First-principles data

formula, space group, system, theory, theoretical band gap [eV], experiment
gillespite I (BaFeSi4O10), -, -, r2SCANh, 3.67, -
K2Ce(PO4)2, "I41/amd, tetragonal", -, HSEsol, 3.44, K2Ce(PO4)2 (P21/c): band gap 2.46 eV (optical absorption)
La4InSbS9, P41212, on the r2SCAN structure, PBE0, 3.90, optical gap 2.07 eV
Rb4Ge(P2Se6)2, Pca21, -, PBE0, 3.20, Rb4Ge(P2Se6)2 (orthorhombic): band gap 2.0 eV
defect chalcopyrite HgIn2Se4, -, -, PBEsol, 0.52, band gap 1.58 eV (experimental column of Table 2)
orthorhombic Ca2Ge, -, at the r2SCAN geometry, HSE06 with spin-orbit coupling, 0.73, -
Sr5Nb4O15, "P-3c1, trigonal", -, HSE06+D3, 4.52, "band gap 4.04 eV (powder, diffuse reflectance onset)"
beta-SiC, -, -, LDA, 1.30, "band gap 2.2 eV (3C, 298 K)"
K3Nb2AsSe11, "Cc, monoclinic", based on the r²SCAN-rVV10 crystal structure, LC-ωPBE, 6.51, -
rock-salt YbSe, Fm-3m, -, HSE06+D3, 0.93, optical gap 1.5 eV (optical absorption)
PbO, P4/nmm, -, HSEsol, 2.02, "band gap 1.9 eV (tetragonal alpha-PbO, optical measurement)"
RuO2, P42/mnm, -, RPBE, 0.00, "band gap 0 eV (a metal, no gap)"
perovskite KMgF3, "Pm-3m, cubic", -, vdW-DF-cx, 7.31, -
CaZnOS, P63mc, -, revTPSS, 2.83, band gap 3.7 eV (experimental value quoted from Sambrook et al. 2007)
tetragonal CsAuCl3 perovskite, I4/mmm, on the r2SCAN+rVV10 structure, QSGW, 1.61, -
roquesite (CuInS2), -, -, HSE06, 1.29, band gap 1.5 eV (chalcopyrite)